How well do first-principles methods describe Er2Pt (Pnma)?

Volume: calculated: DFT-r2SCAN 23.93 Å³/atom | expt.: 23.92 Å³/atom (diffraction)